lead zirconium tin oxide (Pb₃Zr₂SnO₉) (P4/mmm), at 3 GPa; hybrid DFT (HSE06); theoretical VBM–CBM gap: 3.56 eV
barium tin titanium oxide (Ba₂SnTiO₆) (Fm-3m); GLLB-SC; theoretical VBM–CBM gap: 4.79 eV
BiFeO3 (R3c), +1% biaxial strain in the (0001) plane, other dimensions held; WC (remark: not the ground state); theoretical VBM–CBM gap: 0.00 eV
Bi₂O₂Se (bismuth oxyselenide) (I4/mmm), -2.4% uniaxial strain along [001], other dimensions held; HSE06@PBE; theoretical VBM–CBM gap: 1.16 eV
WMoGeSi₃ (P4mm), +2% biaxial strain in the (001) plane; DFT (r2SCAN); theoretical VBM–CBM gap: 0.00 eV
SnO (tin monoxide) (Pmn2₁), +1.2% biaxial strain in the (010) plane; HSE06@PBE; theoretical VBM–CBM gap: 2.19 eV; vs observed: unstrained SnO (P4/nmm): band gap = 0.7 eV (indirect, optical absorption)
RuSi (ruthenium monosilicide) (P2₁3), on the lattice of NiSi; WC; theoretical VBM–CBM gap: 0.23 eV; vs observed: unstrained RuSi (P213): band gap = 0.26 eV (electrical transport)
TiMo4Cr3N8 (P3m1), at 8 GPa; optB86b-vdW; theoretical VBM–CBM gap: 0.00 eV